{"formula": "MgZnO2", "sg": "P4/mmm", "observed": "MgZnO2 (alloy, P63mc): band gap 4.5 eV (film)", "xc": "PBE0@PBE", "calculated minimum direct energy gap [eV]": 4.917}
{"formula": "Hf3S3TeSe2", "sg": "P31m", "xc": "PBEsol", "calculated bandgap energy [eV]": 0.17}
{"formula": "Cd2SnTe3(100) surface", "sg": "I4/mmm", "case": "t_film = 6.6 Å", "xc": "LDA", "remark": "doubtful: it includes the strain energy of another functional's geometry", "γ_surf [J/m2]": 0.57}
{"formula": "Al3Zr", "sg": "C2/m", "case": "Ge replacing Al (site 3 of 3), on 1 of 24 sublattice sites", "xc": "MACE-MPA-0 (machine-learned potential)", "ΔE_sub [eV]": 0.31}